Co₄Pt (Immm) by PBEsol (remark: without LO-TO splitting) => top zone-centre optical mode 258 cm-1
half-Heusler TiIrSb (F4̄3m) by HSE06 (remark: without LO-TO splitting) => top zone-centre optical mode 237 cm-1
MnPb₄ (Im3̄m) by HSE06 (remark: without LO-TO splitting) => top zone-centre optical mode 180 cm-1
Li₂RaGeSe₄ (I4̄2m), ε_biax = -1.6% in the (001) plane by PET-MAD-S 1.6 (machine-learned potential) (remark: without LO-TO splitting) => top zone-centre optical mode 299 cm-1
SrTi2C2 (I4/mmm), on the lattice of SrMn2C2 by MACE-MPA-0 (machine-learned potential) (remark: without LO-TO splitting) => top zone-centre optical mode 563 cm-1
niobium monotelluride (P6₃/mmc) by HSE06 (remark: without LO-TO splitting) => top zone-centre optical mode 206 cm-1
Mg₃HgSe₂Te₂ (R3m) by PET-OMat-S+D3(BJ) (machine-learned potential) (remark: without LO-TO splitting) => top zone-centre optical mode 307 cm-1
MgY₃C (Pm3̄m), [110] axis strained by +3%, remaining dimensions unchanged by SevenNet-0 (machine-learned potential) (remark: without LO-TO splitting) => top zone-centre optical mode 326 cm-1
Mg₂SnGeP₄ (I4̄) by r2SCAN (remark: without LO-TO splitting) => top zone-centre optical mode 381 cm-1
InAl₄P₃As₂ (Imm2) by PBEsol (remark: without LO-TO splitting) => top zone-centre optical mode 438 cm-1
L10 NiPd by EAM (force field) (remark: without LO-TO splitting) => top zone-centre optical mode 254 cm-1
Au₃Cu₅ (Cmmm) by PET-MAD-S 1.6 (machine-learned potential) (remark: without LO-TO splitting) => top zone-centre optical mode 201 cm-1
scheelite-type CaMoO4 (I41/a), +3% uniaxial strain along [110], other dimensions held by HSE06 (remark: without LO-TO splitting) => top zone-centre optical mode 920 cm-1; vs lab value: unstrained CaMoO4 (I41/a): highest zone-centre phonon = 879 cm⁻¹ (spontaneous Raman)
WMo₂ (P1̄) by EAM (force field) (remark: without LO-TO splitting) => top zone-centre optical mode 278 cm-1
CuSnPTe (R3m) by PBEsol (remark: without LO-TO splitting) => top zone-centre optical mode 337 cm-1
Sr7CaP4 (R3m) by PBEsol (remark: without LO-TO splitting) => top zone-centre optical mode 261 cm-1
Cu₂Au₂Ag (C2/c), ε_biax = -0.75% in the (001) plane by r2SCAN (remark: without LO-TO splitting) => top zone-centre optical mode 202 cm-1
zirconium dialuminide (P6/mmm) by r2SCAN (remark: without LO-TO splitting) => top zone-centre optical mode 414 cm-1
Ti₈PbGe₃ (Imm2), under 2.5 GPa pressure by PBEsol (remark: without LO-TO splitting) => top zone-centre optical mode 322 cm-1
Zr₂AgCd (P4/mmm), in the Zr₂AgZn lattice by HSE06 (remark: without LO-TO splitting) => top zone-centre optical mode 180 cm-1
LiS2 (P21/c) by r2SCAN (remark: without LO-TO splitting) => top zone-centre optical mode 602 cm-1
wolframite InTaO4 (P2/c) by PBEsol (remark: without LO-TO splitting) => top zone-centre optical mode 801 cm-1; vs lab value: highest zone-centre phonon = 829 cm⁻¹ (powder, Raman scattering)
Sc₂S (P4/nmm) by r2SCAN (remark: without LO-TO splitting) => top zone-centre optical mode 348 cm-1
CdZrSeO6 (P312) by r2SCAN (remark: without LO-TO splitting) => top zone-centre optical mode 690 cm-1